According to vdW-DF-cx, MnSnTa2O8 [C2/m] (spins alternating (110) planes) has a largest spin moment on one atom of 4.491 μB and an energy relative to the ferromagnetic start of -4.77 meV per Mn atom.
At the LDA level, MnCsI<sub>3</sub> [P6<sub>3</sub>/mmc] ((0001) in-plane biaxial strain of +3%) shows a largest spin moment on one atom of 4.701 μB. In the lab, unstrained MnCsI3 (P63/mmc) shows an ordered moment of 3.7 μB (for Mn, at a low temperature, by neutron scattering).
At the LDA+U level, CrVO4-type PVO<sub>4</sub> ((001)-layered antiferromagnetic order) shows a largest spin moment on one atom of 1.840 μB. Experimentally, PVO4 (Cmcm) has an ordered moment of 0.8 μB (for V, at 2 K, by neutron diffraction, on a powder).
According to PW91, NiCo<sub>2</sub>Fe<sub>3</sub> [P4/mmm] (uniaxially strained by +3% along [001]) has a largest spin moment on one atom of 2.673 μB.
According to PBE+U, Nb<sub>4</sub>Eu<sub>2</sub>Ba<sub>3</sub>O<sub>15</sub> [P-3m1] has a largest spin moment on one atom of 6.720 μB.
At the HSE03 level, CuVI<sub>2</sub>F [C2/m] (at a pressure of 3 GPa) (remark: doubtful: differences from other cells or methods may come from unequal k-meshes, smearings or other settings) shows a largest spin moment on one atom of 2.064 μB.
At the LDA level, Ca2TiMnO6 [P4/mmm] (on the lattice of Sr2TiMnO6) shows a largest spin moment on one atom of 2.527 μB.
According to PBEsol, FeCsS<sub>2</sub> [Immm] (uniaxially strained by +1% along [010]) has a largest spin moment on one atom of 3.093 μB.
At the r2SCAN level, AlMnBa<sub>2</sub>F<sub>9</sub> [P2<sub>1</sub>] shows a largest spin moment on one atom of 4.590 μB.
At the PBE level, W6Co16Ge6Si [Fm-3m] shows a largest spin moment on one atom of 0.000 μB.
At the PBEsol level, CeLaO<sub>3</sub> [P3m1] ((0001) in-plane biaxial strain of +0.8%) shows a largest spin moment on one atom of 0.842 μB, an energy relative to the unstrained cell of 1.231 meV/atom and a mean in-plane stress, positive in tension of 1.750 GPa.
According to LDA, Cr<sub>2</sub>TlKF<sub>6</sub> [Fm-3m] ((001) in-plane biaxial strain of +2%) has a largest spin moment on one atom of 3.131 μB.
At the PBEsol level, CrRuAs2 [Pmc21] shows a largest spin moment on one atom of 2.091 μB.
According to PBE, CrNaTeS<sub>4</sub> [P2/m] (-4.5% axial strain along [010] at fixed cross-section) has a largest spin moment on one atom of 2.823 μB, an energy relative to the unstrained cell of 16.13 meV/atom and a uniaxial stress, positive in tension of -4.892 GPa.
According to HSE06, WRuO<sub>5</sub> [P4/nmm] has a largest spin moment on one atom of 0.332 μB.
According to r2SCAN, H4MnO2BrCl [Cm] (+1% uniaxial strain along [010]) has a largest spin moment on one atom of 4.562 μB.
According to PBE, Rb2KFeF6 [Fm-3m] has a largest spin moment on one atom of 3.904 μB.
At the PBE level, Na5CoSO2 [P4/mmm] (-1.5% biaxial strain in the (001) plane) shows a largest spin moment on one atom of 1.760 μB, an energy relative to the unstrained cell of 2.084 meV/atom and a mean in-plane stress, positive in tension of -1.100 GPa.
According to r2SCAN, GaMnSe<sub>2</sub>I [P2/m] has a largest spin moment on one atom of 4.368 μB.
At the PBE+D2 level, FeCuC<sub>2</sub>O<sub>6</sub> [R-3] ((0001) in-plane biaxial strain of -1.5%) shows a largest spin moment on one atom of 3.680 μB.
According to PBEsol, beta-V<sub>2</sub>Mn<sub>2</sub>O<sub>7</sub> [C2/m] (uniaxially strained by +2.4% along [010]) has a largest spin moment on one atom of 3.725 μB, an energy relative to the unstrained cell of 1.771 meV/atom and a uniaxial stress, positive in tension of 2.037 GPa. In the lab, unstrained V2Mn2O7 (alpha, triclinic, P-1) shows an ordered moment of 5.19 μB (single crystal, for Mn, 4 K, single-crystal neutron diffraction refinement).
According to LDA+U, rutile NiF2 [P42/mnm] has a largest spin moment on one atom of 1.794 μB. When it is measured, the ordered moment is 2 μB (tetragonal, for Ni, 23 K).
According to r2SCAN, Co<sub>3</sub>Ag<sub>2</sub>Na<sub>4</sub>O<sub>6</sub> [C2/c] has a largest spin moment on one atom of 2.560 μB.
At the PBE+U level, MnAg<sub>5</sub>AsO<sub>6</sub> [P-31c] shows a largest spin moment on one atom of 4.590 μB.